Simulation summary

Br2Sr in Pnma, orthorhombic | HSE | calculated minimum direct band gap: 5.64 eV
NaCl-type NTh(311) surface | r²SCAN | surface energy per unit area: 1.5 J m⁻²
AgF6Nb in R-3, rhombohedral | r2SCAN+rVV10 | shear modulus G: 6 GPa | Young modulus: 17 GPa
As3Cd3La in Ama2, orthorhombic | r2SCAN+rVV10 | enthalpy of formation: -0.7 eV per atom
AsHgInSe in P-4m2, tetragonal | r2SCAN+rVV10 | enthalpy of formation: -0.3 eV per atom
AuGa in Pnma, (011) surface | GGA-PBEsol | surface energy per unit area: 0.9 J m⁻²
CdCsDySe3 in Cmcm, orthorhombic | the Wannier-Mott model (on r2SCAN's masses and permittivity) (remark: by the Wannier-Mott model) | first singlet exciton binding energy using G0W0 levels: 0.101 eV
HInLi2O8P2(101) surface in P2_1, monoclinic | r²SCAN | ionization energy: 7.2 eV
perovskite LaN3W | the RPA on formation and cohesion (on r2SCAN's orbitals) | formation energy from exact exchange plus RPA correlation (EXX+RPA): -1.02 eV per atom
AlCuS4Sn(121) surface in Imma, orthorhombic | r²SCAN | surface energy per unit area: 0.5 J m⁻²
A15 Mo3Os in Pm-3n, cubic | r²SCAN | crystallographic density Dx: 12.94 g/cm3 | formation energy ΔEcp relative to the most competing phases: 26 meV/atom | cohesive energy per atom: 6.24 eV per atom | electronic DOS g(EF): 0.91 per eV per atom; vs experimental value: density = 13.1 g/cm³ (approximate)
K2O9Si3Zr in P6_3/m, hexagonal | r2SCAN+rVV10 | cell volume per atom: 14 Å^3/atom; vs experimental value: volume = 14.02 Å³/atom (diffraction)
Mn7GeN2 in P4/mmm | r²SCAN | magnetization M: 0.3 Bohr magnetons per atom
CoV8 in R-3, rhombohedral | r²SCAN | bulk modulus: 174 GPa
OTi3Zn in Cmcm, orthorhombic | r²SCAN | cell volume per atom: 13 Å^3/atom
hexagonal BH4Li | r²SCAN | cell volume per atom: 9 Å^3/atom
chalcopyrite-type CuN2P | r²SCAN | enthalpy of formation: -0.3 eV per atom
Al2GeSe in I-42d, tetragonal | r²SCAN | crystallographic density Dx: 3.61 g/cm3 | formation energy ΔEcp relative to the most competing phases: 13 meV/atom | cohesive energy per atom: 3.84 eV per atom
Mg2O7V2 in C2/m, monoclinic | r²SCAN | bulk modulus: 114 GPa
Ni2O(SO4) in I41/amd | r2SCAN+U | magnetization M: 0.0 Bohr magnetons per atom
N4Ti3W in Pm-3m, cubic | r2SCAN+DMFT at 600 K | magnetic-ion character at the poorer band edge in DMFT, set to 0 if gapless or if a wide band determines the gap: 0.00 %
ordered W0.75Mo0.25(211) surface in Fm-3m, cubic | r²SCAN | surface energy per unit area: 3.6 J m⁻²
BaSn3S4 in R-3m | HSE | calculated energy band gap: 0.6 eV
Bi2Pd2Sr(013) surface in P2_1/m, monoclinic | r²SCAN | surface energy per unit area: 0.6 J m⁻²
SZr3(111) surface in P4_2/n, tetragonal | r²SCAN | surface energy per unit area: 1.5 J m⁻²
ordered Mg0.5Hg0.5Te in R3m, rhombohedral | r2SCAN+rVV10 | crystallographic density Dx: 5.86 g/cm3 | formation energy ΔEcp relative to the most competing phases: 11 meV/atom | cohesive energy per atom: 2.48 eV per atom
Co2Ga5Nd in Immm, orthorhombic | r²SCAN | enthalpy of formation: -0.4 eV per atom
AgCuI2 in I-42d, tetragonal | the relaxation of a second structure type (r2SCAN) | ΔEg (DFT) for the transition to the α-NaFeO2-type phase: -1.05 eV | volume change on transformation to the α-NaFeO2-type structure: -16.5 %
Te8V5 in C2/m, monoclinic | r²SCAN | shear modulus G: 32 GPa | Young modulus: 79 GPa
Sr2SnO4 in P42/ncm | HSE | cell volume per atom: 15 Å^3/atom
Tc3Co in P63/mmc | r²SCAN | shear modulus G: 154 GPa | Young modulus: 394 GPa
Ba4GaO8Sb(010) surface in Cmmm, orthorhombic | r²SCAN | ionization energy: 3.3 eV